Q: What does rev-vdW-DF2 give for Al2PSb [#115] (+2.4% uniaxial strain parallel to [100])?
A: The computed direct band gap is 0.526 eV.

Q: What does DFT-r2SCAN give for B5N2As3 [#44] (pressurized to 8 GPa)?
A: The computed direct band gap is 0.187 eV.

Task: estimate the HSE06@PBE result for Ge3N4 [P31c] (+3.6% uniaxial strain along [0001]).
Answer: computed direct band gap 3.691 eV

Q: What does GW (G0W0 from PBE) give for Na3Cl2Br [#187] (ε_biax = +3% in the (0001) plane)?
A: The computed direct band gap is 6.532 eV.

Task: estimate the PBE0@PBE result for HfSn3O8 [#21] (ε_biax = -0.75% in the (001) plane).
Answer: computed direct band gap 5.082 eV

Q: What does WC give for a 2D sheet of WMoS4 (both in-plane lattice constants changed by +1%)?
A: The computed direct band gap is 1.611 eV.

Q: What does HSE06@PBE give for boron nitride [#42] (-1% uniaxial strain parallel to [001])?
A: The computed direct band gap is 5.952 eV.
As measured, BN (hexagonal (h-BN), P63/mmc) has a smallest direct gap of 6.4 eV (film, 300 K, photocurrent spectroscopy).

Q: What does GW (G0W0 from PBE) give for zinc-blende tin carbide (pressurized to 8 GPa)?
A: The computed direct band gap is 1.429 eV.